Calculated properties

At the r2SCAN0 level, Ag2Cu2TiTe4 (I-42m) (+0.75% biaxial strain in the (001) plane) shows a volume of 27 Å³/atom.
According to DFT (r2SCAN), NiBa (P6_3/mmc, No. 194) has a density of states within about 0.2 eV of the Fermi level of 0.751 states/eV per atom.
According to DFT (r2SCAN), chalcopyrite copper gallium telluride has a density of 5.901 g/cm³, a mean distance to the nearest neighbour of 2.590 Å, a lattice constant a of 6.032 Å, a lattice constant c of 12.02 Å and a mean distance from Ga to its 4 nearest neighbours of 2.649 Å. When it is measured, the density is 5.99 g/cm³ (chalcopyrite) and a = 6 Å (chalcopyrite, 300 K).
According to DFT (r2SCAN), Mo3As2P (R32, No. 155) has a formation energy of -0.4 eV/atom.
According to PET-OMat-S (machine-learned potential), Sr4GeS5 (I4, No. 79) (at a pressure of 2 GPa) has a lowest optical phonon at the zone centre (negative if imaginary) of 43.09 cm⁻¹.
According to DFT (r2SCAN), Sc2Fe3Ir (R-3m) (remark: doubtful) has a formation energy of -0.5 eV/atom.
At the DFT (r2SCAN) level, SnPb2O6 (C2/m) shows a volume of 14 Å³/atom.
According to DFT (r2SCAN), Rh4Ru2Sc3Zr3 (I4/mmm, No. 139) has a volume of 17 Å³/atom.
According to DD-r2SCANH, Sr3AsBr3 (Pm-3m, No. 221) has a calculated smallest direct gap of 3.109 eV.
At the HSE06+BSE level, SnLa2SrO6 (R3, No. 146) (remark: doubtful) shows a binding energy of the lowest direct exciton of 0.517 eV, an energy of the lowest bright exciton of 4.937 eV and a refractive index at 589 nm with excitons of 2.067.
According to PET-OMat-S (machine-learned potential), 6H-silicon carbide (P6_3mc, No. 186) has a mean lattice thermal conductivity at 300 K of 313.7 W/(m K), a lattice thermal conductivity across the c axis at 300 K of 348.0 W/(m K), a lattice thermal conductivity along the c axis at 300 K of 245.1 W/(m K) and a mean lattice thermal conductivity at 300 K with a single isotope of each element of 351.6 W/(m K). Experimentally, it has a thermal conductivity of 4.9 W/(cm K) (6H, 300 K), a thermal conductivity of 4.9 W/(cm K) (6H, single crystal, in the basal plane, 300 K, n-type, N impurity 1e17 per cm3, longitudinal heat flow) and a thermal conductivity of 273 W/(m K) (6H, single crystal, along c, 300 K, semi-insulating).
At the r2SCAN+D3(BJ)-ATM level, Sn3Zn4GeN8 (P1, No. 1) (at a pressure of 10 GPa) shows a volume of 12 Å³/atom.
According to revM06, Ga2InSb3 (Cmc2_1, No. 36) has a calculated smallest direct gap of 1.634 eV.
According to MACE-MPA-0 (machine-learned potential), Pt5Ta (C2/m, No. 12) ((001) in-plane biaxial strain of +1.5%) (remark: without LO-TO splitting) has a highest zone-center phonon frequency of 160 cm-1.
According to DFT (r2SCAN), strontium aluminate (Fd-3m, No. 227) has a calculated smallest direct gap of 4.436 eV. Experimentally, SrAl2O4 (P21) has a band gap of 6.5 eV.
At the DFT-LDA level, Ta2LuK3O8 (P-3m1, No. 164) (constrained to the K3LuV2O8 lattice) shows a calculated smallest direct gap of 4.294 eV.
According to PET-OMat-S (machine-learned potential), Al2Os2YB (P4/mmm, No. 123) (remark: without LO-TO splitting) has a highest zone-center phonon frequency of 632 cm-1.
According to MACE-MPA-0 (machine-learned potential), Cu2Ba (P6/mmm, No. 191) (constrained to the BaAu2 lattice) (remark: without LO-TO splitting) has a highest zone-center phonon frequency of 101 cm-1.
At the DFT (PBEsol) level, Au2RuY3 (P4/mmm, No. 123) shows a volume of 21 Å³/atom.
At the PET-OMat-S (machine-learned potential) level, Al4BNSb4 (R3m, No. 160) shows a lowest optical phonon at the zone centre (negative if imaginary) of -86.83 cm⁻¹.
At the DFT (r2SCAN) level, ordered Ga0.5Al0.5Bi (I-42d, No. 122) shows a lattice constant a of 6.362 Å, a lattice constant c of 12.73 Å, a density of 6.637 g/cm³, a mean distance to the nearest neighbour of 2.752 Å and a mean distance from Bi to its 4 nearest neighbours of 2.755 Å.
At the DFT (r2SCAN) level, TiZrCu (I4mm) shows a resistivity times mean free path, ρλ (in the basal plane) of 15.32 10⁻¹⁶ Ω m² and a resistivity times mean free path, ρλ (along c) of 25.92 10⁻¹⁶ Ω m².
At the DFT (PBEsol) level, VNbSc2O7 (Cm, No. 8) shows a volume of 13 Å³/atom.
According to hybrid DFT (HSE06), hcp tin (P6_3/mmc, No. 194) (remark: doubtful) has a mean Fermi velocity of 14.70 10⁵ m/s.
At the DFT-LDA level, gallium orthoarsenate (I4_1/amd, No. 141) shows a mean electron effective mass of 0.22 m_e.
According to DFT (PBEsol), W2ZrB2 (I4/mmm, No. 139) has a resistivity times mean free path, ρλ (along c) of 15.29 10⁻¹⁶ Ω m².
At the PET-OMat-S (machine-learned potential) level, SnPd2AgAu2 (P-4m2, No. 115) shows a formation energy of 0.0 eV/atom.
At the DFT (r2SCAN) level, LiAlGe (F-43m) shows a volume of 18 Å³/atom. In experiments on LiAlGe (F-43m), the volume is 17.81 Å³/atom (293 K, diffraction).
According to DFT (r2SCAN), InLiNa2Br2Cl4 (P1, No. 1) (uniaxial strain ∥ [100]: -0.8%) (remark: without LO-TO splitting) has a highest zone-center phonon frequency of 272 cm-1.
At the DFT (r2SCAN) level, AlSc5YN7 (R3m, No. 160) (uniaxial strain ∥ [1-100]: -2%) shows a lowest optical phonon at the zone centre (negative if imaginary) of 86.64 cm⁻¹.
According to optB88-vdW, rock-salt InN (Fm-3m) has a volume of 13 Å³/atom. In experiments on InN (P63mc), the volume is 15.39 Å³/atom (diffraction).
At the DFT (PBEsol) level, TiCrSiC3 (P3m1, No. 156) shows an elastic constant C13 of 115.4 GPa, an elastic constant C33 of 341.3 GPa, an elastic constant C44 of 5.42 GPa, a largest spin moment on one atom of 1.378 μB and a Poisson's ratio (Hill average) of 0.411.